DFT results

revTPSS gives RuNiCu (space group I4mm) a density of states within about 0.2 eV of the Fermi level of 1.261 states/eV per atom and a mean Fermi velocity of 2.748 10⁵ m/s.
r2SCAN gives BST50 (BaSrTi<sub>2</sub>O<sub>6</sub>) (space group Fm-3m) (at 20 GPa) a volume of 11.3 Å³/atom.
r2SCAN predicts that Cu5FeO4 (space group Aea2) has a computed gap between filled and empty bands at the mesh's k-points, which can be wider than the band gap (0 if under 0.1 eV) of 0.60 eV.
PBE gives Ti<sub>6</sub>GaBSb (space group P-6) (at 16 GPa) a change in volume of -9.629 %.
PBE+D3(BJ) gives Mo<sub>2</sub>S<sub>3</sub>Se (space group P3m1) a lattice constant a of 3.179 Å, a lattice constant c of 12.22 Å, a density of 5.700 g/cm³, a mean distance to the nearest neighbour of 2.421 Å, a shortest distance from Mo to its first shell of neighbours of 2.397 Å and a longest distance from Mo to its first shell of neighbours of 2.517 Å.
MACE-MPA-0 (machine-learned potential) gives ScGaO3 (space group Pm-3m) an elastic constant C11 of 218.5 GPa, an elastic constant C12 of 37.55 GPa and an elastic constant C44 of -0.03 GPa.
EAM (force field) gives Fe2PtPdNi8 (space group Pm) a bulk modulus of 173 GPa.
PBE0 predicts that ZrPtSi (space group F-43m) has a computed band gap of 2.56 eV.
PBEsol gives MnOsCoNi5 (space group Pmm2, #25) a computed band gap of 0.00 eV.
HSE06 predicts that GaInN2 (space group P3m1) has a computed smallest direct gap of 1.561 eV. Experimentally, In0.5Ga0.5N (alloy, wurtzite, P63mc) has a band gap of 1.75 eV (film, 295 K, optical absorption).
r2SCAN gives Cs<sub>2</sub>SnBr<sub>3</sub>I<sub>3</sub> (space group R3m) (+2% biaxial strain in the (11-20) plane, other dimensions held) an energy relative to the unstrained cell of 2.062 meV/atom and a mean in-plane stress, positive in tension of 0.411 GPa.
PBEsol gives Ga2Al5As7 (space group C2) (C2 order with 52% unlike pairs) a volume of 23.0 Å³/atom.